Calculated properties

At the MACE-MPA-0 (machine-learned potential) level, ZrNb₃C₂N₂ (space group Pm, monoclinic) shows a volume of 11.7 Å³ per atom. According to PET-OMat-S (machine-learned potential), body-centered cubic molybdenum (at 1.5 GPa) has a volume of 15.7 Å³ per atom. Experimentally, Mo (Im-3m) at ambient pressure has a volume of 15.57 Å³/atom (diffraction).